DFT results

compound; space group; case; method; remark; result; measured
InBN2; P3m1, No. 156; -; DFT-PBE; -; volume per atom 10.7 Å³/atom; -
MoSeTe; P6_3mc, No. 186; -; DFT (LDA); -; calculated E_gap 0.53 eV; -
ordered SrHf0.5Zr0.5O3; I4/m, No. 87; -; DFT-PBE; -; calculated minimum vertical band gap 3.973 eV; -
ordered GeS0.25Se0.75; Pm, No. 6; -; rev-vdW-DF2; -; volume per atom 23.0 Å³/atom; -
MnP-type nickel monosilicide; Pnma, No. 62; -2% biaxial strain in the (010) plane; DFT-PBEsol; -; "strain energy per atom 5.861 meV/atom; half-trace of the in-plane stress tensor (compression negative) -3.837 GPa"; -
Au2AlSn; P-6m2; -0.75% uniaxial strain along [0001]; PW91; -; volume per atom 21.3 Å³/atom; -
SrPdF4; I4/mcm, No. 140; -; revPBE; doubtful; hole eff. mass (directional harmonic avg.) 6.364 m_0; -
RhCuAl2; P4/mmm; -; DFT-PBE; -; "direction-averaged resistivity scaling figure of merit (ρ0λ) 11.46 10⁻¹⁶ Ω m²; product of resistivity and electron mean free path in the ab plane 15.09 10⁻¹⁶ Ω m²; c-axis resistivity–mean free path product 7.741 10⁻¹⁶ Ω m²; polycrystalline Poisson's ratio ν (Hill average) 0.312; longitudinal sound velocity vl (polycrystalline) 5.926 km s⁻¹; polycrystalline transverse sound velocity 3.099 km s⁻¹"; -
VPtS2Se2; P3m1, No. 156; on the lattice of SnPtS2Se2; DFT-PBE; -; calculated E_gap 0.00 eV; -
NaAuC2N2; R-3, No. 148; at 10 GPa; r2SCAN+rVV10; doubtful: the gap is so narrow that the bands may be inverted; CBM effective mass 0.03 m_0; -
Fe2MnPt3Ni2; Pmmm, No. 47; -; PET-OMat-S (machine-learned potential); not the ground state; formation energy -0.18 eV per atom; -
YScAlN3; Amm2, No. 38; at 12 GPa; DFT (r2SCAN); -; "distance from aluminum to the furthest atom in its first coordination sphere 2.244 Å; relative volume change -6.372 %"; -
ZrTe; P-6m2; -; DFT-PBE; doubtful; density of states within about 0.2 eV of the Fermi energy 0.161 states/eV per atom; -
TiVO4; Pmc21; +2% biaxial strain in the (001) plane; DFT (r2SCAN); -; net magnetic moment μ 0.17 μB per atom; -
ordered GeS0.5Se0.5; Pmn2_1, No. 31; -1% uniaxial strain along [100]; GW (G0W0 from PBE); -; calculated minimum vertical band gap 1.416 eV; unstrained GeS0.5Se0.5 (alloy, Pnma): smallest direct gap 1.38 eV (polarised absorption and photoreflectance)
ZnInGe; F-43m, No. 216; -; PET-OMAD-S (machine-learned potential); -; volume per atom 22.1 Å³/atom; -